Simulation summary

near-interface Ge dangling bond (back bonds: 2 Ge, 1 O) in HfO2 on Ge(001), 0.4 Å into the Ge from interface 2, the lower (001) face of Ge against HfO2, total charge 0, reaction: Ge• + H2 → Ge-H + H by HSE06 hybrid DFT (remark: one path at one site in one model; the released atom ends up bonded, not free; the start is hardly a minimum; not checked against measurements) -> energy of the initial state relative to the neutral dangling bond alone and H2 in the gas 0.87 eV
cobalt fluoride (P42/mnm) by rev-vdW-DF2 (remark: open d shells are described poorly without a U; only collinear orders in a small cell were searched) -> net magnetic moment per formula unit 0.00 μB, largest atomic moment 2.61 μB [observed: ordered moment 2.57 μB (for Co, at a low temperature)]
silicon (Fd-3m), Si primary knock-on atom (PKA), bonded to 4 Si, 144-atom cell at 0 K, kicked along [-0.17 -0.23 1], 39° from pointing at a bonded neighbour, on a line that passes 1.5 Å from the Si atom 1.8 Å ahead, one trajectory after a recoil of 20.6 eV by r²SCAN molecular dynamics -> time of the highest potential energy 94.3 fs, distance of the struck atom from its site (at the highest potential energy) 4.08 Å, closest Si-Si approach in the cell 1.77 Å
amorphous InZnO_x (In/Zn = 1/2), In atom (neighbours O at 2.03, 2.08, 2.13 and 2.14 Å; nearest metal Zn at 2.94 Å; 2.15 Å from the defect) at an O vacancy (charge +2; the missing O was bonded to 4 In; nearest metals In at 2.1 Å, In at 2.2 Å, In at 2.4 Å, In at 2.8 Å and Zn at 3.0 Å) by r²SCAN ΔSCF (remark: not checked against measurements; a learned potential made the glass; includes a lasting rearrangement of the glass; without the cell's charged background, about 0.2 eV higher per unit of positive charge) -> core-level In 3d binding-energy shift (relative to its element's mean in the defect-free film) 0.52 eV
zinc-blende InAs (F-43m), Sb on In's site, with the pure elements as reservoirs by rev-vdW-DF2 with HSE06 band edges (remark: not checked against measurements) -> formation energy with Fermi level in mid gap 1.01 eV, most stable charge with Fermi level in mid gap 2 e
HCN* → CH* + N* on Co(0001) by rev-vdW-DF2 -> C-N distance in the transition state (breaking bond) 1.89 Å, magnitude of the transition state's imaginary frequency (rigid slab) 500 cm-1, net Bader charge on the adsorbate in the transition state -1.10 e, zero-point correction to the forward barrier -0.05 eV
an O vacancy in amorphous InGaZnO4 (cooled at 3 K/ps), mean over 6 sites with 1 In + 1 Ga + 2 Zn around the O site, Fermi level at the conduction band minimum, against ½O2 by HSE06 hybrid DFT (remark: a learned potential made the glass; not checked against measurements) -> formation energy (charge +2) 3.52 eV
gas-phase reaction InBr3(thf) → InBr3 + THF, thf: tetrahydrofuran by PBE0-D3(BJ) (remark: this method missed its lab check) -> bond dissociation enthalpy at 298 K 96.5 kJ/mol, reaction entropy at 298 K and 1 bar 157 J/(mol K)
solid Zn(tmeda)ICl, molecular crystal, space group C2/c, 4 formula units per primitive cell by rev-vdW-DF2 -> density 1.962 g/cm³, lattice constant along the unique axis 7.229 Å
sinoite (disilicon dinitride oxide), vacancy on the Si sublattice complexed with a vacancy on the O sublattice (VSi–VO), charge 0, spin 1, about C1 symmetry, nucleus: Si with 1 O at 1.62 Å and 3 N at 1.70 to 1.74 Å, 3.4 Å from the atom with the most spin by HSE06 hybrid DFT (remark: the ground state is unsure; the isotropic part lacks core polarization) -> principal ²⁹Si hyperfine value (smallest in size) 15.0 MHz, principal ²⁹Si hyperfine value (middle in size) 17.3 MHz, principal ²⁹Si hyperfine value (largest in size) 17.9 MHz
gaseous CHF2CHF2, name: 1,1,2,2-tetrafluoroethane by B2GP-PLYP-D3(BJ)//ωB97X-D3(BJ) (remark: not checked against measurements; the ion is at best metastable) -> adiabatic electron affinity (the anion is in loosely held pieces) -0.43 eV, anion vertical detachment energy (the anion is in loosely held pieces) 4.44 eV
hydroxylated MgO(111), with 13.1 bridging OH per nm², band of the O-H stretch of weakly hydrogen-bonded OH bonded to three Mg (3 modes per cell) at the reacting site after the step O-H* + SiMe3(NMe2) → O-SiMe3* + HNMe2, 0.9 nm² cell by GGA-PBEsol (remark: not checked against measurements; the product may have lower forms) -> infrared intensity (per cell, field normal to the surface) 96 km/mol
low-cristobalite SiO2 (101) facet terminated by single silanols at 4.9/nm², surface O atom (bonded to H and Si, and to Hf of the adsorbate; level with the adsorbate-free surface's top heavy atom) beside the adsorbed product of the step O-Hf(NEtMe)3* + H → O-Hf(NEtMe)2(NMeCHMe)* + H2 (earlier: Hf(NEtMe)4 binds at O-H and loses NEtMe as HNEtMe), coverage 0.61 per nm² by r²SCAN+rVV10 (remark: the product may have lower forms) -> bond length O-H 0.97 Å, bond length O-Si 1.65 Å, bond length O-Hf (to the adsorbate) 2.53 Å
amorphous In-Ga-Zn oxide (In:Ga:Zn = 3:1:2), In atom (bonded to 6 O; to 5 O without the defect; 3.42 Å from the defect) at interstitial H (charge -1; as a hydroxyl; nearest metals Ga at 2.3 Å, In at 2.7 Å, In at 2.7 Å, Zn at 3.1 Å and In at 3.2 Å) by LAK on r²SCAN geometries (remark: such values missed their lab check, which had only other elements; a learned potential made the glass; metals trap two of the electrons, and in HSE06 such forms are almost never as stable as charge +1; includes a lasting rearrangement of the glass) -> quadrupole coupling C_Q of ¹¹⁵In 141 MHz
reaction Ti(CH3)2Cp2(g) + 3 Al(C2H5)3(g) → Al3Ti(s) + 12/5 CpH(g) + 9 C2H4(g) + 53/10 H2(g) by r²SCAN+rVV10//rev-vdW-DF2 (remark: this method missed its lab check, putting depositions too far uphill) -> electronic reaction energy 10.63 eV, reaction free energy with each gas at 1 bar (200 °C) 1.33 eV, reaction free energy with each gas at 1 bar (300 °C) -0.30 eV, reaction free energy with each gas at 1 bar (400 °C) -1.91 eV
aluminum arsenide, substitutional C on the As site (CAs), charge -1, no free-carrier scattering, 1e20 defects/cm³ by r²SCAN + T-matrix and Boltzmann transport (remark: this method missed its lab check on dopants that give free carriers; the defect's scattering is probably a little low) -> lattice thermal conductivity at 300 K (with only the defect's force-constant change) 57.7 W/(m K)